Compound & Symmetry & Case & Functional & Remark & Result & measured \\
\hline
InGa5P3Sb3 & P3m1 & - & GGA-PBEsol & without LO-TO splitting & highest-frequency Γ mode without LO–TO splitting 348 cm^-1 & - \\
Sc2PdGa3 & P3m1 & - & PET-MAD-S 1.6 (machine-learned potential) & - & lowest zone-center optical phonon frequency (negative if imaginary) 109.5 cm^-1 & - \\
Ta3Ti3N4 & P4mm & - & GGA-PBEsol & - & bulk modulus 268 GPa & - \\
wurtzite InAs & P63mc & - & PET-OMAD-S (machine-learned potential) & - & mean phonon thermal conductivity κ_ph at a temperature of 300 K 18.41 W/mK; κ_L (⊥ c, 300 K) 17.61 W/mK; lattice thermal conductivity κ_L along c at 300 K 20.00 W/mK; lattice thermal conductivity (κ_xx + κ_yy + κ_zz)/3 at 300 K with one isotope per element 18.43 W/mK & InAs (P63mc): thermal conductivity = 14 W/(m K) (nanostructure, 70 nm, along c, 295 K, 3-omega on suspended single nanowires) \\
RbKHgTe & F-43m & - & AM05 & - & E_form -0.75 eV/atom & - \\
Sn2CAs4 & Aea2 & - & r²SCAN & - & density ρ 4.526 g cm⁻³; average nearest-neighbor distance ⟨d_NN⟩ 2.272 Å; cell parameter a 7.101 Å; cell parameter along the b axis 16.84 Å; c-axis length 6.740 Å; mean radius of the first coordination shell around the arsenic site 2.438 Å & - \\
HfZr2O6 & P-31m & - & r²SCAN & - & directionally averaged hole effective mass (harmonic mean) 1.096 m0 & - \\
Sr5CaAg4Hg2 & C2/m & constrained to the Sr5CaAg4Zn2 lattice & r²SCAN+SOC & - & calculated band gap 0.00 eV & - \\
LiPtAl2 & Fm-3m & - & r²SCAN & - & cell parameter a 6.047 Å; density ρ 7.690 g cm⁻³; average nearest-neighbor distance ⟨d_NN⟩ 2.618 Å & a = 5.991 Å (diffraction) \\
BaSnF4 & Amm2 & - & DD-r²SCANH & - & calculated band gap 5.99 eV & - \\
GaAl3PAs3 & P3m1 & - & GGA-PBEsol & - & average volume per atom 22.2 Å3/atom & - \\
TlHPbF6 & P1 & - & GGA-PBEsol & - & density ρ 5.831 g cm⁻³; average nearest-neighbor distance ⟨d_NN⟩ 1.826 Å; cell parameter a 4.397 Å; mean distance d_avg of the 6 nearest atoms from the Pb site 2.149 Å & - \\
HgZn4STe4 & R3m & - & r²SCAN & - & E_form -0.50 eV/atom & - \\
defect zincblende Si3P4 & - & - & MS2 & - & calculated minimum vertical band gap 0.938 eV & - \\
HfSi2GeO8 & Immm & - & HSE06+BSE & - & BSE refractive index at 589 nm 1.965 & - \\
TiZn2Si & P4/mmm & (001) biaxial strain, ε = +1% & HSE & without LO-TO splitting & highest-frequency Γ mode without LO–TO splitting 317 cm^-1 & - \\